Computed values

| Crystal | Space group | System | experiment | Functional | Remark | Calculated band-gap energy [eV] |
|---|---|---|---|---|---|---|
| rutile-type osmium dioxide | - | external pressure of 15 GPa | - | LDA | - | 0.0 |
| tetragonal lanthanum dicarbide | - | +1% biaxial strain parallel to (001) | unstrained LaC2 (tI6 (CaC2 type), I4/mmm): band gap 0 eV (a metal, no gap) | rev-vdW-DF2 | - | 0.0 |
| MoCu₂Al | F4̄3m, cubic | - | - | WC | - | 0.0 |
| MgCdSe₂ | P3m1, trigonal | - | - | PBEsol | - | 1.3 |
| Ga2AlN3 | I-4m2 | +1% biaxial strain in the (001) plane | Ga2AlN3 (alloy, P63mc): band gap 4.09 eV (film, photoluminescence peak) | GLLB-SC | - | 3.9 |
| Ga₂PAs | P4̄m2, tetragonal | with the lattice vectors of Al₂PAs | unstrained GaP0.5As0.5 (alloy, F-43m): band gap 2.05 eV | PBEsol | - | 0.9 |
| ScGaPAs | R3m, rhombohedral | with the lattice vectors of InGaPAs | - | PBEsol | - | 0.9 |
| perovskite potassium vanadium trifluoride | Pm3̄m, cubic | - | - | HSE06 | not the ground state | 3.1 |
| zinc-blende ZnS | F4̄3m, cubic | external pressure of 1.5 GPa | ZnS (zincblende, F-43m) at ambient pressure: band gap 3.7 eV (300 K) | WC | - | 2.1 |
| HfSiC₂ | P3m1, trigonal | under biaxial strain of +1.6% in the (0001) plane, other dimensions fixed | - | PBEsol | - | 1.4 |
| Li3Sb | Fm-3m | -1.6% biaxial strain in the (001) plane | unstrained Li3Sb (β, Fm-3m): band gap 1.25 eV | HSE06@PBE | - | 1.1 |
| half-Heusler ScNiSb | F-43m | +2.25% biaxial strain in the (001) plane | unstrained ScNiSb (F-43m): band gap 0.38 eV (Arrhenius fit of resistivity) | PBEsol | doubtful: the gap is so narrow that the bands may be crossed or inverted | 0.1 |
| ZnSiN2 | R3m | +0.75% biaxial strain in the (0001) plane | - | r²SCAN+D4 | - | 1.1 |
| antiperovskite CdCNi₃ | Pm3̄m, cubic | - | band gap 0 eV (cubic anti-perovskite, a metal, no gap) | r²SCAN | - | 0.0 |
| KYO2 | R-3m | - | - | LDA | - | 3.9 |
| CsCl-type LiAg | - | +2% biaxial strain parallel to (110) | - | LDA | - | 0.0 |